Computed values

HSE06@PBE predicts that the (11-20) surface of MgHgS2 in R3m (6.1 Å film) has a theoretical electronic band gap of 2.81 eV.

revPBE+D3(BJ) gives a 2D sheet of gold gallium sulfide (AuGaS2) in R3m (4 ML) a theoretical electronic band gap of 0.00 eV.

LDA (VWN) gives a 2D sheet of vanadium tantalum telluride (VTaTe4) in P2/m (2 ML) a theoretical electronic band gap of 0.00 eV.

Experimentally, BeS (F-43m) has a band gap of 5.5 eV. r2SCAN0 predicts that zinc-blende BeS in F-43m has a theoretical electronic band gap of 5.09 eV.

Measurements on CaSnO3 (R-3) find a band gap of 4.4 eV (powder, optical absorption). HSE06 predicts that CaSnO3 in R-3 has a theoretical electronic band gap of 4.75 eV.

PBEsol gives a (0 1 0)-oriented surface of intermetallic Lu3Pt2NiBi3 in Imm2 (6.9-Å-thick slab) a theoretical electronic band gap of 0.00 eV.

HSE06@PBE gives SnGeSi4O12 in C2 a theoretical electronic band gap of 5.71 eV.

PBE predicts that a (1 0 1)-oriented surface of intermetallic NiRu in P4/mmm (4.2-Å-thick slab) has a theoretical electronic band gap of 0.00 eV.

HSE03 gives a (11-20)-oriented surface of lithium aluminum disulfide in P3m1 (9.4-Å-thick slab) a theoretical electronic band gap of 3.07 eV.

PBE+D3 gives Mg3Sn2SiN6 in P31m a theoretical electronic band gap of 0.00 eV.

PBEsol gives a (0 1 0)-oriented surface of palladium nickel germanide (PdNiGe2) in P21/m (7.0-Å-thick slab) a theoretical electronic band gap of 0.00 eV.

HSE06 gives SrCa2F6 in C2/m a theoretical electronic band gap of 9.00 eV.

Experimentally, bulk ZnGeN2 (Pna21) has a band gap of 3.3 eV (approximate value). PBEsol predicts that a (0 1 0)-oriented surface of orthorhombic zinc germanium nitride in Pna21 (9.6-Å-thick slab) has a theoretical electronic band gap of 1.64 eV.

In the lab, CsCl (Pm-3m) shows a band gap of 8.1 eV. PW91 predicts that NaCl-type cesium chloride has a theoretical electronic band gap of 4.90 eV.

HSE06@PBE predicts that the (100) surface of Ga2AlPAs2 in I-4m2 (5.9 Å film) has a theoretical electronic band gap of 0.86 eV.

HSE06 predicts that GeBiSbSe4 in R3m has a theoretical electronic band gap of 0.46 eV.